DFT results

- PtTeSe (space group Pmn21): DFT (PBEsol) V/N 23 Å^3/atom
- Zr2TiPtSe8 (space group P2/m): r2SCAN+D3(BJ) V/N 24 Å^3/atom
- SmIr3B (space group Pm-3m), +1.5% biaxial strain in the (001) plane: PET-OMat-S (machine-learned potential) V/N 16 Å^3/atom
- Rb2K2ZnBi2 (space group R-3m): PET-OMat-S (machine-learned potential) V/N 49 Å^3/atom
- Ti5Se4 (space group I4/m), external pressure of 5 GPa: r2SCAN meta-GGA V/N 17 Å^3/atom
- BaPtSi3 (space group I4mm): PET-OMAD-S (machine-learned potential) V/N 19 Å^3/atom
- TiNiSi3 (space group Cmmm): HSE06 hybrid DFT V/N 14 Å^3/atom
- SnPb2TeO4Br2 (space group Amm2): r2SCAN meta-GGA V/N 20 Å^3/atom
- W2Mo2CrC5 (space group Amm2), under biaxial strain of -4.5% in the (001) plane: r2SCAN meta-GGA V/N 9 Å^3/atom
- ZrGe2SSe5 (space group Cm): r2SCAN+D3(BJ) V/N 24 Å^3/atom
- VW3 (space group Immm): SevenNet-l3i5 (machine-learned potential) V/N 16 Å^3/atom
- NbSn2S6 (space group C2/m), +3% uniaxial deformation along [001]: r2SCAN+D3(BJ) V/N 23 Å^3/atom
- YAgSi (space group P-62m): r2SCAN meta-GGA V/N 20 Å^3/atom
- Pd3ZnO6 (space group Cmmm), -0.5% uniaxial strain along [010]: PET-OMAD-S (machine-learned potential) V/N 11 Å^3/atom
- Ba2Cu2BiAs (space group P-6m2): SevenNet-l3i5 (machine-learned potential) V/N 28 Å^3/atom
- La3Cu2Ge4 (space group C2/m), +2.4% uniaxial deformation along [100]: MACE-MPA-0 (machine-learned potential) V/N 23 Å^3/atom
- Sc2FeVO6 (space group R3), under biaxial strain of -0.8% in the (0001) plane: PET-OMat-S (machine-learned potential) V/N 11 Å^3/atom
- bismuth nickelate (space group R3c), +2% uniaxial deformation along [0001]: PET-OMAD-S (machine-learned potential) V/N 11 Å^3/atom
- KCd2Hg2Sb3 (space group R-3m): PET-MAD-S 1.6 (machine-learned potential) V/N 32 Å^3/atom
- strontium aluminate (space group Ama2): r2SCAN meta-GGA V/N 14 Å^3/atom; vs lab value: SrAl2O4 (P21): volume = 13.71 Å³/atom (diffraction)
- MgGaF5 (space group C2/c): r2SCAN meta-GGA V/N 12 Å^3/atom
- β-dichromium nitride (space group P-31m), -1.6% uniaxial deformation along [0001]: DFT (PBEsol) V/N 9 Å^3/atom; vs lab value: unstrained Cr2N (P-31m): volume = 9.97 Å³/atom (diffraction)
- La9Co2NiBi3 (space group P-3m1), -2.4% uniaxial deformation along [1-100]: DFT (PBEsol) V/N 29 Å^3/atom
- CsBe4As3 (space group P4/mmm): DFT (PBEsol) V/N 18 Å^3/atom
- MgCu5S5Se (space group P3m1): SevenNet-l3i5 (machine-learned potential) V/N 19 Å^3/atom
- Mo5Sn (space group Cmmm): DFT (PBEsol) V/N 16 Å^3/atom
- MgCu2GeSe4 (space group I-42m): PET-MAD-S 1.6 (machine-learned potential) V/N 23 Å^3/atom
- SrZrSeO6 (space group P312): HSE06 hybrid DFT V/N 14 Å^3/atom
- HfTiV2N4 (space group Pmm2), +0.8% uniaxial strain along [001]: DFT (PBEsol) V/N 10 Å^3/atom
- CaIn3 (space group Pm-3m): MACE-MPA-0 (machine-learned potential) V/N 26 Å^3/atom
- Ag2CuIn2 (space group C2/m), under biaxial strain of -1.5% in the (010) plane: DFT-LDA V/N 17 Å^3/atom
- C6H9BrN2Se2 (space group C2/c): MACE-MPA-0+D3(BJ) (machine-learned potential) V/N 13 Å^3/atom